[PBE] SmLuO3 (P21/m): average volume per atom = 14.0 Å³/atom
[r²SCAN] BaSrFe4O8 (P-31m): volumetric mass density = 4.65 g/cm^3, formation energy ΔEcp relative to the most competing phases = -38 meV atom⁻¹, E_coh = 5.41 eV/atom
[PBE] alpha-quartz SiO2 (P3221): average volume per atom = 13.4 Å³/atom [expt.: volume = 12.58 Å³/atom (diffraction)]
[r²SCAN] GdFe2Si2 (I4/mmm): modulus of elasticity in shear = 75 GPa, modulus of elasticity = 187 GPa
[r²SCAN] Ac2CoAlO6 (Fm-3m): magnetic moment = 0.00 μ_B/atom
[r²SCAN] CrTh2VS6 (P21/c): volumetric mass density = 6.14 g/cm^3, formation energy ΔEcp relative to the most competing phases = 9 meV atom⁻¹, E_coh = 5.60 eV/atom
[r2SCAN+U] Na7V2F11 (C2/m): average volume per atom = 13.3 Å³/atom
[HSE06] K2HgSe4 (I-42d): calculated band gap = 2.29 eV